Crystal; Space group; System; measured; Method; Remark; Result
MgLaY; -; (100) film, about 8 Å thick, with In for the outermost Mg; -; rVV10; -; work function Φ 3.55 eV
HfIr8; I4/mmm, No. 139; (110) slab, 11.6 Å slab; -; r2SCAN; -; electronic DOS in a window of about ±0.2 eV centered on the Fermi energy 1.241 states/eV per atom
La2FeZnO6; R-3, No. 148; Ti replacing La (Ti_La), sublattice concentration 1/8; -; PBEsol; -; "electronic DOS in a window of about ±0.4 eV centered on the Fermi energy 0.391 states/eV per atom; spin polarisation near the Fermi level -72.77 %; total spin magnetic moment of the cell 13 μB; highest spin moment of any atom 2.850 μB"
LaH2Cl; -; neutral vacancy on the Cl sublattice (V_Cl) in a sheet, 72-atom supercell; -; WC; -; "total spin magnetic moment of the cell 1 μB; highest spin moment of any atom 0.238 μB"
Y4Au3Zn; P4/mmm; (110) surface, 5.0 Å film; -; r2SCAN; -; work function Φ 3.40 eV
CaCu2Ge; P63/mmc; -; -; PBEsol; -; lowest ω_opt(Γ) (< 0 if imaginary) 54.26 1/cm
MgYAu2Zn2; P-3m1; -; -; PBEsol; -; lowest ω_opt(Γ) (< 0 if imaginary) 64.55 1/cm
Zr2BrCl5; Amm2; S substituting for Br, 1 in 4; -; MS1; -; calculated width of the largest electronic gap close to EF 0.457 eV
BaCuAs; P63/mmc; neutral Cu interstitial, 24-atom cell; -; HSE12s; -; electronic DOS in a window of about ±0.4 eV centered on the Fermi energy 0.230 states/eV per atom
AgCu5Zn4; P4/mmm, No. 123; (101) slab, 5.7 Å slab; -; HSE06; -; calculated E_gap 0.00 eV
Ta2AlC MAX phase; P63/mmc; Cd substituting for Al, 1 in 8; -; r2SCAN; doubtful: it includes the strain energy of another functional's geometry; energy of substitution 1.11 eV
CaRuO4; I4_1, No. 80; neutral Cu interstitial (Cu_i), 24-atom supercell; -; PBEsol; -; calculated E_LUMO − E_HOMO 0.000 eV
BaAlSnH; P3m1, No. 156; (11-20) slab, 11.4 Å slab; -; HISS; -; calculated E_gap 0.84 eV
Pd4Ni2Ge2Si; Amm2, No. 38; -; -; PBEsol; -; formation energy per atom -0.59 eV/atom
MnPd2Ga; -; film with its surfaces parallel to the (100) planes, thickness ≈ 8 Å, indexed as {110} in the underlying tetragonal cell, Al substituted for the outermost Ga; -; PBEsol; -; magnetization M 1.08 Bohr magnetons per atom
Ti6ZnBi; P-6m2, No. 187; -; -; HISS; -; electronic DOS in a window of about ±0.4 eV centered on the Fermi energy 0.653 states/eV per atom
SnSi2N4; Cc, No. 9; O replacing N (O_N) (site 2 of 4), sublattice concentration 1/16; -; HSE06; -; "a-axis length 6.568 Å; cell length b 9.858 Å; lattice parameter c 5.787 Å; ⟨d⟩ from the doped site to its 2 NNs 1.705 Å; volume change per atom 0.479 %"
Ni2CuAl; Pmmm, No. 47; (110) slab, 4.1 Å slab; -; r2SCAN; -; surface energy per unit area 1.84 J/m²
Nb6RuIn; Pm-3, No. 200; Cu replacing Ru (Cu_Ru), sublattice concentration 1/4; -; PBEsol; -; electronic DOS in a window of about ±0.4 eV centered on the Fermi energy 0.893 states/eV per atom
Zr2TaRh; P4/mmm, No. 123; (110) slab, 7.0 Å slab; -; r2SCAN+rVV10; -; surface energy per unit area 2.30 J/m²
Nb5Te4; I4/m, No. 87; -; a = 10.231, c = 3.719 Å (diffraction); r2SCAN; -; "a-axis length 10.37 Å; lattice parameter c 3.707 Å"
WPt3Ni; C2/c; -; -; PBEsol; -; formation energy per atom -0.26 eV/atom
HfSn2S6; P-31m, No. 162; 2D sheet, 3-layer stack; -; HISS; -; E_vac − E_VBM 7.87 eV
Sr2Pt2In; C2/c, No. 15; (010) slab, 11.9 Å slab; -; PET-OMat-S (machine-learned potential); -; surface energy per unit area 0.78 J/m²